Formula & Symmetry & Case & Method & Remark & Result & lab value \\
\hline
Ge3SiSn8 & P-4 & - & r²SCAN & - & bulk modulus B_0 49 GPa & - \\
CaCuLiS4Si & Pc & - & r2SCAN, of the electrons alone, at long wavelengths & - & Δn 0.014; refractive index 2.237 & - \\
Hf24N23 & P31m & - & r²SCAN & - & magnetization M 0.00 Bohr magnetons per atom & - \\
Cs3Ge2Pb2Rb & C2 & temperature: 300 & Boltzmann equation in r2SCAN+rVV10 & - & direction-averaged lattice thermal conductivity κ_L at room temperature from dispersion-corrected r2SCAN 0.18 W/(m K); r2SCAN BTE phonon thermal conductivity κ_ph in the direction of poorest heat conduction at room temperature 0.16 W/(m K); highest-to-lowest directional ratio of lattice thermal conductivity κ_l at room temperature obtained by solving the BTE with r2SCAN force constants 1.26; r2SCAN BTE mode-averaged phonon linewidth normalized by frequency at room temperature 7.61 %; off-diagonal fraction κ_OD/κ_L at room temperature (BTE, r2SCAN) 53.20 % & - \\
Al2Ni(111) slab & Fm-3m & spin polarisation off & r²SCAN & - & surface formation energy 1.53 J/m² & - \\
CuAu3Ga2Al2Te8 & P-4 & - & derived from AMSET without the carriers' screening of phonons (r2SCAN's bands fitted to HSE06's, with spin-orbit coupling), and from the phonons' Boltzmann equation (r2SCAN) & - & p-type zT_max at 600 K with κ_lat extrapolated from 300 K 2.03 & - \\
Ti3NbC4 & I4/mmm & - & PBEsol with the coupling to phonons & - & γ 6.86 mJ/(mol K²) & - \\
Ni2TiZn & Fm-3m & - & r²SCAN & - & bulk modulus B_0 179 GPa & - \\
Ba3Cu6Sb8Th3 & R3 & temperature: 300, bands: hse06, carriers: holes, doping: 19 & strained cells' levels (r2SCAN, without spin-orbit coupling) & - & valence-band deformation potential 1.1 eV & - \\
Co2RhS4 & Imma & - & HSE & - & HSE06 maximum zone-center phonon frequency without the non-analytical term correction 410 cm^-1; maximum IR mode intensity calculated with HSE06 160 km/mol per formula unit; HSE06 total integrated infrared absorption intensity per unit volume 5.08 km/mol per Å³; relative contribution of the most intense peak to the total infrared intensity at the HSE06 level 27 %; wavenumber of the most intense infrared band calculated with HSE06 389 cm^-1 & - \\
LiTaN2 & I-42d & (112) surface & r²SCAN & may be polar & surface formation energy 1.87 J/m² & - \\
Be12Cu2HfPt3 & Imm2 & - & GGA-PBEsol & - & magnetization M 0.00 Bohr magnetons per atom & - \\
MnO3Ti-II & - & - & r2SCAN+U & - & atomic volume 10.8 Å³/atom & MnO3Ti (R-3): volume = 10.89 Å³/atom (diffraction) \\
Cd2SSe7Si3 & Cm & - & r²SCAN & - & magnetization M 0.00 Bohr magnetons per atom & - \\
S5Y2Zr & Pnma & - & r2SCAN+rVV10 & - & modulus of elasticity in shear 50 GPa; Young's modulus 127 GPa & - \\
As2Ge3HgSi4 & C2 & - & G0W0 with spin-orbit coupling & - & calculated VBM–CBM gap 1.00 eV & - \\
Th2SnGeTe2 & P4/nmm & - & r²SCAN & - & theoretical density 8.76 g/cm3; energy relative to competing phases 25 meV per atom; energy of cohesion 5.04 eV atom⁻¹; total density of states (TDOS) at E_F 0.21 per eV per atom & - \\
ReTa2W & Cmmm & spin-orbit: if heavy & the Boltzmann equation for a metal (r2SCAN, scaled by Ziman's formula, with PBEsol's spin-orbit correction) & - & ρ_ph(77 K) from Ziman's formula (r2SCAN, with any SOC correction) 1.02 uOhm cm & - \\
Mg3In2GaAs3Se3 & Pmm2 & donors: 5, acceptors: 5, bias: 0.3 & HSE06 with spin-orbit coupling & - & calculated offset of the lowest direct gap above the band gap 0.00 eV; conduction-band density of states mass m_d* on the n-type side 0.15 m_e & - \\
Mg2Rh3Sb & R-3m & (02-21) surface & GGA-PBEsol & - & WF 4.42 eV & - \\
CaO6Os2 & P4_2/mnm & - & r²SCAN & - & largest site-resolved magnetic moment 0.89 Bohr magnetons; net magnetization 0.00 T; energy by which FM order is favored over the best competing order -109 meV per magnetic atom & - \\
Ag2AlO2 & R-3m & - & r²SCAN & - & theoretical density 7.79 g/cm3; energy relative to competing phases 53 meV per atom; energy of cohesion 4.70 eV atom⁻¹; total density of states (TDOS) at E_F 0.07 per eV per atom & - \\
NH4In4Br5 & P-4 & - & r2SCAN+rVV10 & - & bulk modulus B_0 19 GPa & - \\
AlIn8 & I4/mmm & - & r²SCAN & - & theoretical density 6.90 g/cm3; energy of cohesion 2.47 eV atom⁻¹; total density of states (TDOS) at E_F 0.49 per eV per atom & - \\
chalcopyrite BeCN2 & - & - & r2SCAN+rVV10 & - & bulk modulus B_0 335 GPa & - \\
hcp Xe & P63/mmc & - & r2SCAN+rVV10 & - & theoretical density 3.79 g/cm3; energy relative to competing phases -169 meV per atom; energy of cohesion 0.17 eV atom⁻¹ & Xe (solid, Fm-3m): density = 3.77 g/cm³ (solidified gas), cohesive energy = 0.16 eV per atom \\
PSeY2 & P4/mmm & - & r2SCAN+rVV10 & - & bulk modulus B_0 92 GPa & - \\
BaBiF4Sr2 & P4mm & - & r²SCAN & - & E_f -3.44 eV atom⁻¹ & - \\
SSeW & P-3m1 & temperature: 300 & r2SCAN+rVV10 & - & phonon thermal conductivity along the c axis at room temperature from r2SCAN Boltzmann transport calculations 1.09 W/(m K) & - \\
Ca3H3Cl & P4/nmm & - & r²SCAN & - & atomic volume 19.1 Å³/atom & - \\
Cu7Li2NbTe12V2(201) slab & Cmm2 & - & r²SCAN & may be polar & surface formation energy 0.31 J/m² & - \\
HgPd & P6_3/mmc & - & r²SCAN & - & atomic volume 20.6 Å³/atom & HgPd (P4/mmm): volume = 16.91 Å³/atom (diffraction) \\